DFT results

C8H14Br2N2O2 in P21/c, #14; DFT-r2SCAN; r2SCAN gap without the coupling 4.43 eV
NH4N5 in Pcca, #54; DFT-r2SCAN; r2SCAN gap without the coupling 5.72 eV
C5H9N3S in P-1, #2; DFT-r2SCAN; r2SCAN gap without the coupling 2.74 eV
VO(PO4) in P4/nmm; DFT-r2SCAN; r2SCAN gap without the coupling 1.73 eV
C7H7ClN2 in P-1, #2; DFT-r2SCAN; r2SCAN gap without the coupling 3.70 eV
Rb6InP3 in P1, #1; DFT-r2SCAN; r2SCAN gap without the coupling 1.02 eV
RbPt2Te3 in R-3m; DFT-r2SCAN; r2SCAN gap without the coupling 0.68 eV
CaAgScTe3 in C2/m, #12; DFT-r2SCAN; r2SCAN gap without the coupling 0.33 eV
GaAsO4 in I41md; DFT-r2SCAN; r2SCAN gap without the coupling 1.17 eV
Bi2Cu2O2SeS in P4mm, #99; DFT-r2SCAN; r2SCAN gap without the coupling 0.69 eV; vs experiment: BiCuOS0.5Se0.5 (alloy, P4/nmm): band gap = 0.89 eV (infrared diffuse reflectance)
Sr2Bi2O5 in P21/m, #11; DFT-r2SCAN; r2SCAN gap without the coupling 2.68 eV
SrV2F12 in P-4m2; DFT-r2SCAN; r2SCAN gap without the coupling 3.31 eV
PtBrCl3 in Cc; DFT-r2SCAN; r2SCAN gap without the coupling 1.26 eV
C19H14O4 in P-1, #2; DFT-r2SCAN; r2SCAN gap without the coupling 2.88 eV
Bi2CdPtO6 in R3, #146; DFT-r2SCAN; r2SCAN gap without the coupling 1.25 eV
Ca3BiP in R-3c, #167; DFT-r2SCAN; r2SCAN gap without the coupling 1.12 eV
Cs4Sn3Br10 in I4/mmm; DFT-r2SCAN; r2SCAN gap without the coupling 0.89 eV
BaZnSiO4 in Cm; DFT-r2SCAN; r2SCAN gap without the coupling 4.28 eV
Ga2GeSe in I-42d; DFT-r2SCAN; r2SCAN gap without the coupling 0.84 eV
Zn2As2O7 in C2/m; DFT-r2SCAN; r2SCAN gap without the coupling 2.81 eV
As2O3 in P21, #4; DFT-r2SCAN; r2SCAN gap without the coupling 3.54 eV; vs experiment: As2O3 (phase not stated): band gap = 4.0 eV
K4H3Br in P-3m1, #164; DFT-r2SCAN; r2SCAN gap without the coupling 3.71 eV
K2PtS15 in Cc, #9; DFT-r2SCAN; r2SCAN gap without the coupling 2.01 eV
InSnF7 in P21/c; DFT-r2SCAN; r2SCAN gap without the coupling 4.29 eV
CsLaSe4 in P4/nbm, #125; DFT-r2SCAN; r2SCAN gap without the coupling 1.17 eV
SrNb3O7N in Cm, #8; DFT-r2SCAN; r2SCAN gap without the coupling 1.98 eV
C9H13NO6 in P21, #4; DFT-r2SCAN; r2SCAN gap without the coupling 5.70 eV
LiZrPdAl in F-43m, #216; DFT-r2SCAN; r2SCAN gap without the coupling 0.90 eV
Ba5Si2N6 in P212121, #19; DFT-r2SCAN; r2SCAN gap without the coupling 1.85 eV
K2AgNbS4 in Fddd, #70; DFT-r2SCAN; r2SCAN gap without the coupling 1.91 eV
CaSn(CO3)2 in R-3, #148; DFT-r2SCAN; r2SCAN gap without the coupling 3.97 eV
C10H10O12Zn2 in P21/c, #14; DFT-r2SCAN; r2SCAN gap without the coupling 3.29 eV